Q: What does r2SCAN, of the electrons alone, at long wavelengths give for r-boron nitride?
A: The Δn is 0.503 and the index of refraction (n) is 1.928.
As measured, BN (4-coordinated) has a refractive index of 2.117 (at 589 nm). As measured, BN (hexagonal layered (hBN), P63/mmc) has a size of the birefringence of 0.9 (single crystal, at 250 nm, optically negative, imaging spectroscopic ellipsometry).

Q: What does r2SCAN+rVV10 give for ordered ZnTe0.25Se0.75 in P-43m, cubic?
A: The phonon thermal conductivity κph in the direction where it is highest, from the Boltzmann equation with r2SCAN at 300 K is 13.91 W/m·K.

Q: What does Boltzmann transport at a constant relaxation time (r2SCAN's bands fitted to HSE06's, with spin-orbit coupling) give for Se3S in P3121 (temperature: 600, bands: hse06, doping: 19)?
A: The Seebeck coefficient at 600 K and a hole concentration of 10¹⁹ cm⁻³ in the constant relaxation time approximation is 470 uV/K, the m*_cond (10¹⁹ holes/cm³, 600 K) is 0.60 m_0, the Nv*K* for 10¹⁹ holes/cm³ at T = 600 K is 5.8, the maximum p-type power factor at 600 K (τ = 10 fs) is 42.9 μW/(cm K²), the (S²σ)_max for hole doping along the highest-PF axis (CRTA, τ = 10 fs, T = 600 K) is 59.2 μW/(cm K²) and the peak σS² along the most favourable axis relative to σS² along the least favourable axis at equal p-type doping (600 K) is 1.7.

Task: estimate the HSE06 with spin-orbit coupling result for Hg2PoSe in P2/m, monoclinic.
Answer: energy gap Eg from HSE06 with spin-orbit interaction 0.24 eV, E_inv (HSE06, negative for inverted bands) 0.44 eV and HSE06 topologically non-trivial gap 0.00 eV

Q: What does HSE give for AgAsS in Pnma, orthorhombic?
A: The magnetic moment per atom is 0.0 μB per atom.

Q: What does Boltzmann equation in r2SCAN give for AgCu2PSe4 in I-42m (temperature: 300)?
A: The κl,avg (300 K, phonon BTE, r2SCAN) is 0.66 W/m·K, the smallest eigenvalue of the κL tensor at 300 K (r2SCAN-BTE) is 0.50 W/m·K, the κL,max/κL,min at 300 K (r2SCAN, BTE) is 1.47, the average relative linewidth ⟨Γ/ω⟩ at 300 K from the r2SCAN phonon Boltzmann equation is 6.79 % and the wave-like tunneling fraction of the lattice thermal conductivity at 300 K from the Boltzmann transport equation with r2SCAN is 22.96 %.

Q: What does HSE give for LaMnAsO6 in P312, trigonal?
A: The computed Eg^dir is 4.47 eV.

Task: estimate the r2SCAN+U result for tristrontium tungstate (Sr3WO6) in P1, triclinic.
Answer: density ρ 6.29 g/cm^3 and formation energy with respect to competing phases -35 meV per atom

Q: What does r²SCAN give for TlNpO4 in P21/c?
A: The B0 is 43 GPa.

Task: estimate the r2SCAN with independent particles and G0W0's gap, where absorption reaches 1 per μm result for DyHfN2I in P3m1, trigonal (remark: by direct transitions alone, 0.94 eV above the indirect gap).
Answer: photon energy at α = 1 × 10⁴ cm⁻¹ 3.59 eV

Q: What does r2SCAN+rVV10 give for CuAlGe2N4 in Pc, monoclinic?
A: The computed band gap Eg is 1.2 eV.

Q: What does r2SCAN+rVV10 give for K4(O2)Br2 in I4/mmm?
A: The formation energy per atom is -1.6 eV atom⁻¹.

Task: estimate the r2SCAN+rVV10 result for CdGe2I6 in R-3, rhombohedral.
Answer: magnetic moment per atom 0.0 μB per atom

Task: estimate the r2SCAN+rVV10 result for SnBiSbTe in R3m, rhombohedral.
Answer: B0 36 GPa

Q: What does r²SCAN give for ordered CdSe0.5S0.5(10-10) surface in P3m1, trigonal?
A: The surface energy σ is 0.4 J/m².

Task: estimate the r2SCAN+U result for Na6Mg3CrSi2O12 in P1, triclinic.
Answer: elastic shear modulus 34 GPa and Young's modulus of elasticity 89 GPa

Q: What does r²SCAN give for Sc2AuZn in P4/mmm, tetragonal?
A: The formation energy per atom is -0.7 eV atom⁻¹.

Task: estimate the r2SCAN+rVV10 result for AgCuGa2Te2Se2(20-1) surface in C2, monoclinic.
Answer: surface energy σ 0.4 J/m²

Task: estimate the r²SCAN result for V6RhGa in Pm-3, cubic (spin-orbit: if heavy).
Answer: α²F-weighted log-average phonon energy from r2SCAN, including any correction for SOC 23.7 meV, clean-limit London penetration depth (r2SCAN, with any spin-orbit correction) 90 nm, intrinsic coherence length ξ0 22 nm, spread of the SC gap Δ(k) over the FS (r2SCAN, incl. any SOC correction) 48 % and electron–phonon coupling constant times mean square phonon energy (r2SCAN, including any spin–orbit correction) 468 meV²

Task: estimate the Boltzmann equation in PET-MAD, on a structure that the potential relaxed and DFT didn't result for AgCuIn2Te4 in I-4, tetragonal (temperature: 300).
Answer: κC/(κP + κC) at 300 K (phonon BTE, ML potential) 2.27 %, proportion of heat-carrying phonon scattering due to 4-phonon interactions at 300 K (Peierls-Boltzmann equation, machine-learning force field) 20.2 %, phonon mean free path at 50% cumulative lattice thermal conductivity at 300 K (BTE, machine-learning potential) 114.1 nm, 300 K lattice thermal conductivity (LTC) along a from the Peierls–Boltzmann equation using a machine-learned potential 3.51 W/m·K, bb component of the lattice thermal conductivity tensor at 300 K (BTE with MLIP force constants) 3.51 W/m·K and c-axis lattice thermal conductivity at 300 K from the Boltzmann transport equation with a machine-learned potential 3.49 W/m·K

Q: What does r2SCAN with the gap of HSE06, with independent particles give for LiGaN in P-3m1, trigonal?
A: The film k at 193 nm is 1.50 and the film refractive index at 193 nm is 2.90.

Q: What does r2SCAN+rVV10 give for Ag3TaS4 in Pnma, orthorhombic?
A: The cell volume per atom is 22 Å3/atom.

Task: estimate the r²SCAN result for the (112) surface of LaPt in Cmcm.
Answer: work function 3.0 eV

Task: estimate the r²SCAN result for RbBaSb in P63/mmc, hexagonal.
Answer: density ρ 4.70 g/cm^3, formation energy with respect to competing phases -50 meV per atom and E_coh per atom 2.78 eV atom⁻¹